[r2SCAN+rVV10] PtPdSrAs2 (I-4m2, #119): ΔE_f = -0.8 eV atom⁻¹
[r²SCAN] MgLiSb (P4_2/mmc, #131): ΔE_f = -0.7 eV atom⁻¹
[GGA-PBEsol] CdAuNa4 (I422, #97): ΔE_f = -0.1 eV atom⁻¹
[r2SCAN+rVV10] Cs2BaHg2F4 (C2/m): ΔE_f = -2.5 eV atom⁻¹
[r2SCAN+rVV10] MgP2O6 (P43212): ΔE_f = -2.5 eV atom⁻¹
[r²SCAN] Bi2TlCsS4 (P2/m, #10): ΔE_f = -0.7 eV atom⁻¹
[r²SCAN] dyscrasite (Ag3Sb) (Pmm2, #25): ΔE_f = 0.1 eV atom⁻¹; vs expt.: formation enthalpy = -0.5199 kJ/mol (powder, EMF)
[r2SCAN+rVV10] Na2YbCdSb2 (Pmc21): ΔE_f = -0.7 eV atom⁻¹
[r²SCAN] Al11Tc2W2 (P-1, #2): ΔE_f = -0.3 eV atom⁻¹
[r2SCAN+rVV10] CsInCl3 (Fm-3m): ΔE_f = -1.8 eV atom⁻¹
[r²SCAN] barium iodate (R3, #146): ΔE_f = -1.0 eV atom⁻¹; vs expt.: Ba(IO3)2 (monoclinic, C2/c): formation enthalpy = -1048 kJ/mol, or -1.207 eV/atom
[r2SCAN+rVV10] Bi2Cd2Ba (I4/mmm, #139): ΔE_f = -0.5 eV atom⁻¹
[r²SCAN] Li2ZnAlSi2 (P-4m2): ΔE_f = -0.1 eV atom⁻¹
[r²SCAN] gamma-titanium monohydride (P4_2/mmc, #131): ΔE_f = -0.4 eV atom⁻¹
[r²SCAN] GeHPO3·H2O (P1, #1): ΔE_f = -1.3 eV atom⁻¹
[r²SCAN] Nb6GeSb (Pm-3, #200): ΔE_f = -0.3 eV atom⁻¹